Calculations on TiMnAl (space group Amm2) with DFT-PBE yield a net magnetization of 0.1 Bohr magnetons per atom.
Calculations on Fe₃Co₁₀Pd (space group P3m1) with DFT-PBEsol yield a net magnetization of 1.7 Bohr magnetons per atom.
With DFT-r2SCAN, we obtain for CrFeCN (space group P3m1) (biaxially strained by -2.4% in the (0001) plane) a net magnetization of 0.8 Bohr magnetons per atom.
With PBE+U, we obtain for Ba₂Eu₂As₂O (space group Cmce) a net magnetization of 2.0 Bohr magnetons per atom.
Calculations on MoFe₂Al (space group Fm3̄m) (keeping the CrFe₂Al lattice) with DFT-PBEsol yield a net magnetization of 0.2 Bohr magnetons per atom.
With DFT (LDA), we obtain for NiPd3 (space group Pm-3m) (remark: doubtful) a net magnetization of 0.3 Bohr magnetons per atom.
With DFT-PBEsol, we obtain for a sheet of MnFeTe2 a net magnetization of 1.0 Bohr magnetons per atom.
Calculations on a 2D form of CdMnCl₄ (uniaxial strain of +2% in the sheet plane, transverse to the shortest primitive vector) with PBE+U yield a net magnetization of 0.8 Bohr magnetons per atom.
Calculations on VFe₂Be (space group Fm3̄m) with DFT (LDA) yield a net magnetization of 0.2 Bohr magnetons per atom.
With DFT (LDA), we obtain for ReRu (space group Pm3̄m) a net magnetization of 0.0 Bohr magnetons per atom.
With rev-vdW-DF2, we obtain for SnBiVTe₄ (space group R3m) a net magnetization of 0.3 Bohr magnetons per atom.
Calculations on NaLa₄VO₈ (space group Cmmm) with PBE+U yield a net magnetization of 0.0 Bohr magnetons per atom.
Calculations on Co₂Te₃ (space group R3̄) with DFT (LDA) yield a net magnetization of 0.0 Bohr magnetons per atom.
With vdW-DF-cx, we obtain for Rb₂AgMnF₆ (space group Fm3̄m) (uniaxial strain ∥ [111]: -1.6%) a net magnetization of 0.4 Bohr magnetons per atom.
With DFT-PBE, we obtain for NaFeO₂ (space group C2/m) (biaxially strained by -1.5% in the (001) plane) a net magnetization of 0.0 Bohr magnetons per atom. In experiments on unstrained NaFeO2 (R-3m), the saturation moment per atom is 1.25 μB (in a saturating field, pulsed-field magnetization to 25 T).
Calculations on B1 FeO with DFT (LDA) yield a net magnetization of 2.0 Bohr magnetons per atom.
With PBE+U, we obtain for CdMnS₂ (space group P3m1) (keeping the CdMnSe₂ lattice) a net magnetization of 1.2 Bohr magnetons per atom.
Calculations on SnNiPF (space group P4/mmm) with LDA+U yield a net magnetization of 0.2 Bohr magnetons per atom.
With DFT-PBEsol, we obtain for NaCrO₂ (space group C2/m) (+3% strain along the [001] axis, no transverse cell relaxation) a net magnetization of 0.0 Bohr magnetons per atom.
With DFT-PBEsol, we obtain for Sr₂FeVO₆ (space group P4/mmm) a net magnetization of 0.3 Bohr magnetons per atom.
With DFT-PBE, we obtain for MnCo₃ (space group P4/mmm) (biaxially strained by -2% in the (001) plane) a net magnetization of 2.1 Bohr magnetons per atom. As measured, unstrained Co0.75Mn0.25 (alloy, Fm-3m) has a saturation moment per atom of 0.5 μB (magnetisation).
With DFT (LDA), we obtain for FeNbSe₄ (space group P6̄m2) (uniaxial strain ∥ [112̄0]: +0.75%) a net magnetization of 0.2 Bohr magnetons per atom.
Calculations on MoReTe₄ (space group P6̄m2) with r2SCAN+rVV10 yield a net magnetization of 0.2 Bohr magnetons per atom.
With LAK, we obtain for PtFe₃ (space group P4/mmm) (keeping the MnFe₃ lattice) a net magnetization of 2.3 Bohr magnetons per atom. Experiment gives unstrained PtFe3 (Cu3Au (L1_2) type, ordered, Pm-3m) a saturation moment per atom of 2.2 μB (extrapolated to 0 K, magnetization).
With DFT-PBEsol, we obtain for MnTi2SnO6 (space group R3) a net magnetization of 0.5 Bohr magnetons per atom.
Calculations on CoAg₂Al₅ (space group P3̄m1) (uniaxial strain ∥ [0001]: -0.8%) with DFT-PBE yield a net magnetization of 0.1 Bohr magnetons per atom.
With RPBE, we obtain for CsGaRe₂O₆ (space group P4/mmm) a net magnetization of 0.0 Bohr magnetons per atom.
Calculations on NiB₃C (space group P2₁/c) with DFT-PBE yield a net magnetization of 0.0 Bohr magnetons per atom.
Calculations on In₃Mn₂CoO₉ (space group Cmc2₁) with DFT-r2SCAN yield a net magnetization of 0.0 Bohr magnetons per atom.
With LDA (VWN)+U, we obtain for VCl₂ (space group C2/m) a net magnetization of 0.0 Bohr magnetons per atom.
With DFT-PBE, we obtain for CoMo₃ (space group R3̄m) (remark: not the ground state) a net magnetization of 0.0 Bohr magnetons per atom.
Calculations on LiFeSbO₄ (space group Pnma) with rSCAN (remark: not the ground state) yield a net magnetization of 0.6 Bohr magnetons per atom.